Calculated properties

Crystal & Space group & Functional & Bulk modulus B [GPa] & measured \\
\hline
orthorhombic BaCoN & No. 62 & DFT-r2SCAN & 61 & - \\
CaC6 & P6/mmm & DFT-r2SCAN & 166 & CaC6 (rhombohedral, R-3m): bulk modulus = 119 GPa (300 K, synchrotron x-ray diffraction in diamond-anvil cell) \\
AuGa2 & Fm-3m & DFT-r2SCAN & 87 & - \\
tetragonal BeMgS4Si & No. 82 & DFT-r2SCAN & 51 & - \\
orthorhombic C4Sc3Tc & No. 71 & DFT-r2SCAN & 191 & - \\
monoclinic C4Ti4V & No. 12 & DFT-r2SCAN & 216 & - \\
cubic CsKRbSb & No. 216 & r2SCAN+rVV10 & 15 & - \\
cubic Al3Au4 & No. 229 & DFT-r2SCAN & 130 & - \\